DFT results

Sn2SSe (R-3m), neutral Sn vacancy (next to 6 Se), 32-atom cell; vdW-DF-C09; theoretical gap between filled and empty levels 0.000 eV
hexagonal Rb3As(0001) surface, film 16.3 angstroms in thickness; DFT (PBE) (remark: doubtful); work function 1.98 eV
hexagonal Al5 Mo1 (P6322); PET-OMat-S (machine-learned potential); volume 15.4 Å³/atom; vs measured: volume 15.43 Å³/atom (diffraction)
YAl3N4 (Cm), (010) surface, 8.2 Å film; HSE06@PBE; ionization energy 5.13 eV